DFT results

With r²SCAN+D3(BJ), we obtain for a sheet of GaSe (P-6m2) (1 layer) (remark: doubtful: it includes the strain energy of another functional's geometry) a formation energy of -0.64 eV/atom. With SevenNet-0 (machine-learned potential), we obtain for cubic Ni2AuSn (Fm-3m, #225) a formation energy of -0.13 eV/atom. With rev-vdW-DF2, we obtain for a sheet of Mo4S5SeTe2 (Cm) (1 layer) a formation energy of -0.71 eV/atom. Calculations on monoclinic WIrRu2O8 (P2/m, #10) with DFT (PBEsol) (remark: doubtful: it includes the strain energy of another functional's geometry) yield a formation energy of -1.27 eV/atom. Calculations on an atomically thin sheet of monoclinic NbSnSeS3 (Pm, #6) (1-layer-thick film) with rVV10 (remark: doubtful: it includes the strain energy of another functional's geometry) yield a formation energy of -0.60 eV/atom. Calculations on orthorhombic Ti2TaNbSi8 (C222, #21) with DFT (PBE) (remark: doubtful: it includes the strain energy of another functional's geometry) yield a formation energy of -0.53 eV/atom. Calculations on trigonal InGaSb2 (P3m1, #156) with DFT (PBE) (remark: doubtful: it includes the strain energy of another functional's geometry) yield a formation energy of -0.11 eV/atom. Calculations on orthorhombic HfTa3Se3O5 (Pmm2, #25) with DFT (PBE) (remark: doubtful: it includes the strain energy of another functional's geometry) yield a formation energy of -1.90 eV/atom. With DFT (PBE), we obtain for Pb4SnSeTeS3 (Imm2) a formation energy of -0.46 eV/atom. Calculations on an atomically thin sheet of rhombohedral Ni3TeP3Cl3 (R3, #146) (1-layer-thick film) with DFT-LDA (remark: doubtful: it includes the strain energy of another functional's geometry) yield a formation energy of -0.20 eV/atom. With DFT (PBE), we obtain for orthorhombic Sr4HfZrTi2O12 (Pmm2, #25) (remark: doubtful: it includes the strain energy of another functional's geometry) a formation energy of -3.41 eV/atom. With r²SCAN+D3(BJ), we obtain for tetragonal Na6SbPS8 (P-4, #81) (remark: doubtful: it includes the strain energy of another functional's geometry) a formation energy of -1.07 eV/atom. With DFT (PBE), we obtain for tetragonal SnSiO4 (I-4, #82) a formation energy of -2.03 eV/atom. Calculations on Al3NPAs (Imm2) with LAK (remark: doubtful: it includes the strain energy of another functional's geometry) yield a formation energy of -0.66 eV/atom. Calculations on trigonal TaNbC (P3m1, #156) with DFT (PBE) yield a formation energy of -0.61 eV/atom. With revPBE, we obtain for gamma-cesium lead iodide (remark: doubtful: it includes the strain energy of another functional's geometry) a formation energy of -1.10 eV/atom. Experimentally, it has a formation enthalpy of -538.9 kJ/mol, or -1.117 eV/atom (solution calorimetry in DMSO). Calculations on an atomically thin sheet of SnGeSb4Se8 with DFT (PBE) (remark: doubtful: it includes the strain energy of another functional's geometry) yield a formation energy of -0.27 eV/atom. Calculations on tetragonal Ga3AsP2 (P4mm, #99) with DFT (PBE) yield a formation energy of -0.04 eV/atom. With DFT-LDA, we obtain for rhombohedral ScNbCo2Sb2 (R3m, #160) a formation energy of -0.73 eV/atom. With SevenNet-l3i5 (machine-learned potential), we obtain for Y4InCu3 (Im-3m) a formation energy of -0.28 eV/atom. Calculations on tetragonal HfZrSiGeO8 (I-4m2, #119) with SevenNet-l3i5 (machine-learned potential) yield a formation energy of -2.84 eV/atom. With PBE+D3(BJ), we obtain for orthorhombic Cd2Hg3SeTe4 (Imm2, #44) (remark: doubtful: it includes the strain energy of another functional's geometry) a formation energy of -0.22 eV/atom. With DFT (PBE), we obtain for trigonal LiCuClBr (P3m1, #156) (remark: doubtful: it includes the strain energy of another functional's geometry) a formation energy of -1.01 eV/atom. Calculations on Ag2CuAl2 (C2/m) with DFT (PBE) yield a formation energy of -0.07 eV/atom.